Calculated properties

a Pourbaix diagram (r2SCAN+U, with tabulated energies of ions and oxides) gives Cu2Mn3O8 (C2/m) a peak proportion of atoms other than oxygen and hydrogen passing into solution or the gas phase in the 0.6 to 1.5 V window at pH 14 of 100 %, a volume ratio of oxygen-containing solid products to the parent phase at its least stable potential between 0.6 and 1.5 V at pH 14 of 0.0 and a highest energy above the Pourbaix hull at pH 14 for potentials from 0.6 to 1.5 V of 0.17 eV/atom.